Computed values

HSE run on Ba₃Sc₂Cu₂O₅Se₂ in I4/mmm, fixed Ba₃Sc₂Cu₂O₅S₂ cell finished: lowest zone-center optical phonon frequency (negative if imaginary) = 51.34 cm^-1
GGA-PBEsol run on NiSn₂ in R-3m, fixed AuSn₂ cell finished: lowest zone-center optical phonon frequency (negative if imaginary) = 47.25 cm^-1
SevenNet-l3i5+D3(BJ) (machine-learned potential) run on CsTaOBrCl₃ in P1 finished: lowest zone-center optical phonon frequency (negative if imaginary) = 30.00 cm^-1
GGA-PBEsol run on Nb₈AsP₇ in Cmm2, (010)-plane biaxial strain: +1.6% finished: lowest zone-center optical phonon frequency (negative if imaginary) = 87.35 cm^-1
HSE12s run on rutile germania in P4₂/mnm, +3% shear deformation between [001] and [110] finished: lowest zone-center optical phonon frequency (negative if imaginary) = 181.0 cm^-1
GGA-PBEsol run on HfTaNbC3 in I4mm finished: lowest zone-center optical phonon frequency (negative if imaginary) = 143.8 cm^-1, phonon resistivity ρph perpendicular to c at room temperature = 22.85 μΩ cm, c-axis resistivity due to electron-phonon scattering at room temperature = 16.35 μΩ cm, λep = 0.692, electron mean free path λ (300 K) = 4.818 nm
rVV10 run on Bi₂S₂Se in R-3m, uniaxial strain ∥ [1-100]: -0.8% finished: lowest zone-center optical phonon frequency (negative if imaginary) = 41.41 cm^-1
r²SCAN run on chalcopyrite ZnSnP2 in I-42d, -1.5% uniaxial strain along [110] finished: lowest zone-center optical phonon frequency (negative if imaginary) = 85.52 cm^-1, lattice thermal conductivity at room temperature, averaged over x, y and z = 39.16 W/m-K, κ_lat ⊥ c at room temperature = 38.34 W/m-K, κL,c(300 K) = 40.80 W/m-K, directionally averaged lattice thermal conductivity at room temperature without isotope scattering = 45.25 W/m-K; vs experimental value: unstrained ZnSnP2 (I-42d): thermal conductivity 4.2 W/(m K) (polycrystal, 300 K, flash thermal diffusivity)
PET-OMAD-S (machine-learned potential) run on La2Ga2TeSe3 in Pm finished: lowest zone-center optical phonon frequency (negative if imaginary) = 37.42 cm^-1
LC-ωPBE run on BaCaOS in P6₃mc finished: lowest zone-center optical phonon frequency (negative if imaginary) = 51.00 cm^-1
r²SCAN run on MgZn2SeTe2 in Imm2, +4.5% shear strain between [100] and [010] finished: lowest zone-center optical phonon frequency (negative if imaginary) = 57.25 cm^-1, mean clamped-ion dielectric constant = 6.394, polarization-averaged long-wavelength refractive index = 2.529
LC-ωPBE run on Cu₂MnSiSe₄ in I-42m, fixed Cu₂CdSiSe₄ cell finished: lowest zone-center optical phonon frequency (negative if imaginary) = 62.76 cm^-1
GGA-PBEsol run on Cs₂CoS₂F in P-3m1 finished: lowest zone-center optical phonon frequency (negative if imaginary) = 49.88 cm^-1
GGA-PBEsol run on CdZnSe2 in P63mc finished: lowest zone-center optical phonon frequency (negative if imaginary) = 30.54 cm^-1, lattice thermal conductivity at room temperature, averaged over x, y and z = 5.171 W/m-K, κ_lat ⊥ c at room temperature = 5.402 W/m-K, directionally averaged lattice thermal conductivity at room temperature without isotope scattering = 5.287 W/m-K
HSE run on Pd₂PtSn in P4/mmm, (001)-plane biaxial strain: -4.5% finished: lowest zone-center optical phonon frequency (negative if imaginary) = 77.10 cm^-1
SevenNet-l3i5 (machine-learned potential) run on Mg3Zn4Te7 in R3m finished: lowest zone-center optical phonon frequency (negative if imaginary) = 19.66 cm^-1